Within r2SCAN+rVV10, Te4S5 (#5) is found to have a calculated energy gap of 0.82 eV.
Nb6O13 (#12) was studied in r²SCAN, where its ΔHf equals -2.80 eV per atom.
Within r2SCAN+rVV10, CsGaS2-mC16 (C2/c) is found to have a ΔHf of -1.26 eV per atom.
the (01-12) Th2LaSbTe2 surface (#164) was studied in RPBE, where its DFT (RPBE) adsorption energy for H* equals -0.03 eV.
the (130) AlBeZnHgCuTe5 surface (#5) was studied in r2SCAN+rVV10, where its surface energy γ equals 0.52 J m⁻².
PbInPt (#216) was studied in r²SCAN, where its shear modulus equals 28 GPa and its E-modulus equals 76 GPa.
MoC (Immm) was studied in r²SCAN, where its magnetization M equals 0.00 Bohr magnetons per atom.
IrNiSi2 (#31) was studied in r²SCAN, where its shear modulus equals 113 GPa and its E-modulus equals 287 GPa.
SnTlSbO6 (#149) was studied in r²SCAN, where its hydrogenic donor ionization energy ED equals 12.81 meV, its orbit radius of a donor electron in the hydrogenic model equals 39.7 Å and its static dielectric constant for point-charge screening equals 14.1.
CdBeSe2 (I-42d) was studied in HSE06, where its calculated direct gap Eg^dir equals 2.78 eV, its calculated band gap in the presence of spin-orbit coupling equals 2.66 eV, its density equals 5.24 g/cc and its E_compound − E_competing phases equals 35 meV atom⁻¹.
Within r²SCAN, the (410) MoB surface (#62) is found to have a surface energy γ of 2.56 J m⁻².
HfNiBa2O6 (#164) was studied in r2SCAN+U, where its density equals 6.67 g/cc and its E_compound − E_competing phases equals 168 meV atom⁻¹.
The (0001) surface of PbSnP4N8 (R3m) was studied in r2SCAN+rVV10 (remark: may be polar), where its surface energy γ equals 1.63 J m⁻².
Within r2SCAN+rVV10, Cu2LaBa2Si2 (#166) is found to have a shear modulus of 10 GPa and an E-modulus of 28 GPa.
TcBr3 (#59) (no spin) was studied in r2SCAN+rVV10, where its average volume per atom equals 26.4 Å³ per atom. In experiments on TcBr3 (Pmmn), the volume is 26.39 Å³/atom (149 K, diffraction).
Within r2SCAN+rVV10, the (0001) Sc5Pd7Cs5Te19 surface (#156) is found to have a surface energy γ of 0.21 J m⁻².